Benchmark for C2H12GaN2O11P3 (Cc)

Volume. Calculations give 9.01 Å³/atom with r2SCAN+rVV10. Experiment gives 9.26 Å³/atom (293 K, diffraction).